| Compound | Symmetry | lab value | Functional | Remark | Debye temperature ΘD from the average sound velocity [K] |
|---|---|---|---|---|---|
| La₃Pd₄Ag₄ | Immm | - | DFT-PBEsol | - | 181.2 |
| Au₂Ag₃ | I4/mmm | - | SevenNet-l3i5 (machine-learned potential) | - | 158.6 |
| ZrTiCo₂ | Fm3̄m | - | DFT-PBEsol | - | 295.4 |
| HfMnRhCo | F4̄3m | - | DFT-r2SCAN | - | 338.8 |
| FePdNi | Cmcm | - | PET-OMat-S (machine-learned potential) | - | 424.6 |
| Pd₃Ag₂Sb | Cmmm | - | DFT-PBEsol | doubtful: it relaxed to a cell whose proportions differ from the given one's by over 8% | 246.9 |
| TiSi2-type RuAl₂ | - | Debye temperature 520 K (orthorhombic TiSi2 type, ceramic, from elastic constants, ultrasonic pulse echo) | DFT-r2SCAN | - | 591.4 |
| Ti₃SiC | Cmcm | - | DFT-PBEsol | - | 696.7 |